Benchmark for C8H8F4I2N2 (P21/c)

Volume. Calculations give 12.66 Å³/atom with r²SCAN+rVV10. In the lab it is 13.28 Å³/atom (90 K, diffraction).